Crystal; Symmetry; Case; Theory; Remark; Result; experimental value
cubic Ag2O; Pn-3m; (111) face, 8.1 Å film; DFT (LDA); -; CBM depth below vacuum 4.93 eV; -
hexagonal MoTe2; -; neutral Te antisite on the Mo site, 24-atom cell; rev-vdW-DF2; -; "average outward displacement of the defect's nearest neighbors 0.273 Å; maximum host-atom displacement 0.618 Å"; -
Al2GaN3; P3m1; Sn incorporated on the Ga sublattice, 1 in 4; DFT-PBEsol; -; "lattice parameter a 3.155 Å; unit-cell parameter c 7.756 Å; average distance from the dopant site to its 4 nearest neighbors 2.081 Å; change in average atomic volume 3.424 %"; -
In5PSb4; R3m; Si incorporated on the Sb sublattice (site 4 of 4), 1 in 12; PBEsol+D3(BJ); doubtful; DOS near EF (about ±0.4 eV) 0.140 states/eV per atom; -
zinc blende MgO; -; (110) face, 16.3 Å film; DFT-r2SCAN; -; CBM depth below vacuum 2.17 eV; MgO (Fm-3m): electron affinity = 1 eV
MgN4Sr4Zn; Cmmm; neutral N monovacancy (next to 1 Mg), 30-atom cell, from the pure elements; DFT-PBEsol; -; formation energy E_f 1.31 eV; -
InAlN2; P3m1; Cd substituting for In (site 3 of 3), 16.7% Cd; DFT-PBEsol; -; "lattice parameter a 3.299 Å; unit-cell parameter c 16.39 Å; average distance from the dopant site to its 4 nearest neighbors 2.201 Å; change in average atomic volume -0.298 %"; -
AgCl6Cs2Sc; Fm-3m; neutral Cs monovacancy, 30-atom cell; DFT-PBEsol; -; "average outward displacement of the defect's nearest neighbors 0.068 Å; maximum host-atom displacement 0.107 Å"; -
CdMg2O4Zn; P3m1; neutral Cd monovacancy, 32-atom cell; HSE06+D3(BJ); -; "calculated width of the largest electronic gap close to EF 1.652 eV; calculated HOMO-LUMO gap 0.384 eV; net magnetic moment of the simulation cell (spin only) 2 Bohr magnetons; highest spin magnetic moment among all atomic sites 0.546 Bohr magnetons"; -
LaNiSi; I4_1md; Co incorporated on the Ni sublattice, under -1.5% of biaxial strain in the (001) plane (on the ordered crystal's own axes), 1 in 10; r²SCAN+rVV10; doubtful: it includes the strain energy of another functional's geometry; energy of substitution 0.73 eV; -
InLiOTe; Pmm2; -; DFT (LDA); -; DOS near EF (about ±0.4 eV) 0.202 states/eV per atom; -
C6NbTa5; C2/m; (100) face, 14.2 Å film; DFT-PBEsol; -; surface energy σ 3.66 J/m^2; -
FeSb; P63/mmc; (11-20) surface, 4.0 Å film; DFT-PBE; -; surface energy σ 0.91 J/m^2; -
In4NP2As; R3m; (11-20) surface, 8.2 Å film; DFT (LDA); -; ionization potential 5.27 eV; -
CdHg3S4; P-43m; -; optB88-vdW; -; V/N 26.6 Å³/atom; -
o-HfO2; Pca2_1; (010) face, 15.2 Å film; rSCAN; -; ionization potential 7.45 eV; -
MnZn; Pm-3m; (110) face, 10.4 Å film; DFT-PBEsol; -; surface energy σ 1.87 J/m^2; -
TiTaGe2; Amm2; -; DFT (LDA); -; V/N 15.7 Å³/atom; -
O4SiSn; P2_1/c; (010) face, 4.6 Å film; HSE06@PBE; -; calculated Eg 3.74 eV; -
MnO; R-3m; neutral O monovacancy, 28-atom cell; AM05; -; "net magnetic moment of the simulation cell (spin only) 0.000 Bohr magnetons; highest spin magnetic moment among all atomic sites 3.945 Bohr magnetons"; -
orthorhombic BaI2; -; -; HSE06@PBE; -; calculated Eg 4.41 eV; -
Cd3Te5Zn2; Imm2; Cl incorporated on the Te sublattice (next to 1 Cd and 3 Zn), 10% Cl; PBEsol+U; -; "calculated width of the largest electronic gap close to EF 0.493 eV; calculated HOMO-LUMO gap 0.000 eV"; Zn0.40Cd0.60Te (alloy, F-43m): band gap = 1.84 eV (film, 4.5 K, exciton photoluminescence plus binding energy)
Al5CoNi3Ru; Amm2; -; DFT-PBEsol; -; net magnetization 0.07 μ_B/atom; -
CoNi3Si4; Pm; Al incorporated on the Ni sublattice (site 2 of 3), under +2% of biaxial strain in the (100) plane (on the ordered crystal's own axes), 8.33% Al; DFT (LDA); -; DOS near EF (about ±0.4 eV) 0.326 states/eV per atom; -
BFe; Pnma; (001) face, 5.9 Å film; PET-OMat-S (machine-learned potential); -; surface energy σ 2.82 J/m^2; -
NaTl; Pm-3m; (110) face, 10.9 Å film; vdW-DF2; doubtful: it includes the strain energy of another functional's geometry; surface energy σ 0.35 J/m^2; -
AgS2Sc; R3m; (11-20) face, 3.7 Å film; PET-OMAD-S (machine-learned potential); -; surface energy σ 0.45 J/m^2; -
Heusler GeMnNi2; Fm-3m; (110) face, 4.1 Å film; DFT-PBE; -; surface energy σ 1.29 J/m^2; -
AlCo2Ta; P4/mmm; (110) face, 5.9 Å film; DFT-PBEsol; -; DOS near EF (about ±0.2 eV) 0.770 states/eV per atom; -
InGa2AlAs4; R3m; N substituting for As (next to 4 Ga), 1 in 16; DFT-PBE; -; energy of substitution 1.75 eV; -
CdF8Mg3; C2/m; O incorporated on the F sublattice (site 3 of 3), 12.5% O; HSE06@PBE; doubtful; calculated width of the largest electronic gap close to EF 3.638 eV; -
2H-SnS2; P-3m1; sheet, 3 layers; PBE+D3(BJ); -; CBM depth below vacuum 5.19 eV; SnS2 (P-3m1): electron affinity = 4.16 eV (single crystal, 300 K, slight surface contamination, possible band bending, XPS and IPES)